DFT results

[PBEsol] GaAlMg5Ca (C2/c): density of states within about 0.4 eV of the Fermi level = 0.388 states/eV per atom
[PBEsol] AuMnSe4 (P2/m): energy of formation = -0.24 eV/atom
[AM05] ZnMnBaF6 (P312), point defect Vac_F[0], 27-atom cell, from the pure elements: defect formation energy = 5.33 eV
[HSE06] GaIn4PSb4 (Cm), point defect In_Sb[0] (site 1 of 4), 30-atom cell, from the pure elements (remark: doubtful: it includes the strain energy of another functional's geometry): defect formation energy = 1.98 eV
[HISS+SOC] AlGaSe3 (Cmc21): computed smallest direct gap = 3.140 eV, hole mass (harmonic mean over directions) = 0.603 m_e
[PBEsol] MgCaSb2, slab cut parallel to the (100) plane, about 9 Å thick ({100} on the underlying tetragonal axes): ionization energy = 3.75 eV
[WC] BaPt2InSn (P21/m), (010) surface, 7.0 Å film: work function = 3.12 eV
[PBEsol] AlGa2YN4 (Pmm2): median energy of the optical transitions = 6.166 eV
[r2SCAN] NbS2, vanadium at the Nb position in a sheet, 1 in 12 (remark: doubtful: it includes the strain energy of another functional's geometry): substitution energy = 0.43 eV
[PBEsol+SOC] NiO (R-3m): largest spin moment on one atom = 1.258 μB, largest orbital moment on one atom, in size = 0.123 μB; vs experiment: ordered moment 2 μB (rhombohedral, for Ni, neutron diffraction)
[N12] (100) perovskite SnCaO3 surface, 8.5 Å film: ionization energy = 6.09 eV; vs experiment: SnCaO3 (Pnma): ionisation energy 8.305 eV (film, 12 nm, in situ UPS)
[r2SCAN] AlCo2Mn (Fm-3m), point defect Zr_Co, 1 in 16 (remark: doubtful: two programs disagree under PBEsol): density of states within about 0.4 eV of the Fermi level = 0.640 states/eV per atom
[LDA] Al2Sc6N (Fm-3m), point defect Ga_Al, 1 in 8: density of states within about 0.4 eV of the Fermi level = 0.828 states/eV per atom
[r2SCAN+SOC] GaSc3 (Pm-3m): energy of formation = -0.34 eV/atom
[r2SCAN] (010) SnAg2RaS4 surface (I222), 10.8 Å film: computed smallest direct gap = 1.642 eV
[HSE06] Nb2Si3C5 (P3m1), point defect B_C (site 3 of 5), 1 in 20: substitution energy = 0.89 eV
[r2SCAN-L] AlCo2 (Cmmm): density of states within about 0.2 eV of the Fermi level = 0.649 states/eV per atom, spin polarisation near the Fermi level = -24.08 %, largest spin moment on one atom = 1.907 μB
[r2SCAN] CsAg2Br2Cl (Ama2): mean distance from Cl to its 2 nearest neighbours = 2.532 Å
[PBEsol] chalcopyrite MgSiP2 (I-42d), point defect Nb_Si, 1 in 10: net spin moment of the cell = 0.997 μB, largest spin moment on one atom = 0.554 μB
[SCAN] Pb4SSeTe2 (R-3m), point defect Te_Pb[0] (next to 3 Se and 3 Te), 32-atom cell, from the pure elements (remark: doubtful: it includes the strain energy of another functional's geometry): defect formation energy = 1.95 eV
[r2SCAN] AlMo6Ti (C2/m), point defect Vac_Mo[0] (next to 3 Al, 10 Mo and 1 Ti), 24-atom cell, from the pure elements: defect formation energy = 3.06 eV
[HSE06] V2TaZrGe2 (P4mm), point defect Ti_Zr, 1 in 4: substitution energy = 0.39 eV
[r2SCAN+rVV10] Mo3VNb (C2/c), point defect W_Mo (next to 7 Mo, 6 Nb and 1 V), 1 in 18 (remark: doubtful: it includes the strain energy of another functional's geometry): substitution energy = 0.01 eV
[r2SCAN] BaMg6Al2 (P4/mmm): density of states within about 0.4 eV of the Fermi level = 0.405 states/eV per atom